Computed values

| crystal | space group | case | theory | remark | result | experimental value |
|---|---|---|---|---|---|---|
| Co1 Cu3 | R-3m | -3% biaxial strain in the (11-20) plane | PBEsol | - | V/N 10.7 Å³/atom | - |
| Fe1 Mo1 P1 Sb1 | Pm | - | PBE | - | formation energy -0.15 eV per atom | - |
| α-tin(II) selenide | - | -2.4% biaxial strain in the (100) plane | rev-vdW-DF2 | - | a-axis length 11.82 Å; cell parameter along the b axis 4.097 Å; cell length c 4.355 Å; ρ_calc 6.227 g/cm3; average distance from each atom to its closest neighbor 2.788 Å; minimum distance from Sn to its nearest neighbors 2.788 Å | SnSe (low-temperature orthorhombic, Pnma): a = 11.53 Å (Pnma setting, powder XRD, on the paper's own axes); unstrained SnSe (Pnma): density = 6.179 g/cm³ |
| tungsten diarsenide | C2/m | -1.6% biaxial strain in the (010) plane | PBE | - | density of states within about 0.2 eV of the Fermi energy 0.406 states/eV per atom; strain energy E_s 9.253 meV/atom; direction-averaged in-plane stress σ_ip (positive for tension) -5.385 GPa | - |
| Ge1 N8 Si3 Sn1 Zr1 | R3m | +1.2% uniaxial strain along [0001] | PET-OMAD-S (machine-learned potential) | - | V/N 10.3 Å³/atom | - |
| Li8NiO5F | P63 | - | PBE+U | - | a-axis length 5.539 Å; cell length c 10.87 Å | - |
| CuAu-ordered Ga₂PAs | - | -3% biaxial strain in the (001) plane | PBE | without LO-TO splitting | highest optical phonon frequency at Γ 355 cm^-1 | - |
| O6 Si2 Ti1 | C222 | - | optB88-vdW | doubtful | electron effective mass m* 3.76 mₑ | - |
| Sc4AlInN6 | C2/m | +1% uniaxial strain along [010], other dimensions held | PBEsol | - | average distance from each atom to its closest neighbor 2.169 Å; minimum distance from N to its nearest neighbors 2.066 Å; maximum distance from N to its first-shell neighbors 2.397 Å | - |
| Ga1 N3 Sc1 Y1 | Cmmm | - | PET-OMat-S (machine-learned potential) | - | lowest ω_opt(Γ) (< 0 if imaginary) -200.0 cm^-1 | - |
| C49 titanium disilicide | Cmcm | +1% biaxial strain in the (010) plane | PBE | - | maximum distance from Si to its first-shell neighbors 2.824 Å; lattice strain perpendicular to the (010) planes -0.625 % | - |
| Cu1 H2 Li1 | P4/mmm | - | LAK | - | V/N 8.4 Å³/atom | - |
| Mg3Zn5SSe7 | Pm | +1.5% biaxial strain in the (010) plane | PET-OMat-S (machine-learned potential) | - | strain energy E_s 3.310 meV/atom; direction-averaged in-plane stress σ_ip (positive for tension) 1.440 GPa | - |
| O6 Sc1 Sr2 Ta1 | C2/c | - | MACE-MPA-0 (machine-learned potential) | - | lowest ω_opt(Γ) (< 0 if imaginary) -67.15 cm^-1 | - |
| B1 Sc3 Sn1 | Pm-3m | - | PET-OMat-S (machine-learned potential) | without LO-TO splitting | highest optical phonon frequency at Γ 495 cm^-1 | - |
| Ga2 In1 Sb3 | Imm2 | +1% biaxial strain in the (001) plane | PBEsol | - | V/N 30.8 Å³/atom | - |
| Ge1 O8 Si3 | P312 | - | PBEsol | - | configurational energy (P3 ordering taken as zero) -0.538 meV/atom | - |
| S3 Se1 Sn2 | Cm | at 1.5 GPa | r2SCAN+D3(BJ) | - | maximum distance from Se to its first-shell neighbors 2.677 Å; volumetric strain -4.541 % | - |
| N4 Nb2 Ta1 Zr1 | P4/mmm | - | PBE | doubtful: it includes the strain energy of another functional's geometry | formation energy -1.33 eV per atom | - |
| Ag1 Mn3 Ni2 P3 | Amm2 | - | LDA | doubtful: it includes the strain energy of another functional's geometry | formation energy -0.28 eV per atom | - |
| S2 Se2 Ti1 W1 | P3m1 | - | PBE+D3(BJ) | - | V/N 19.1 Å³/atom | - |
| Ge2 Hf1 N8 Si3 | Pm | +1.6% biaxial strain in the (100) plane | HSE06@PBE | - | theoretical band gap 4.06 eV | - |
| Al2 As3 Ga1 | Imm2 | - | optB88-vdW | - | hole effective mass m_h* harmonically averaged over directions 0.187 mₑ | - |
| Mo1 S8 W3 | Imm2 | - | LDA | doubtful | electron effective mass m* 0.54 mₑ | - |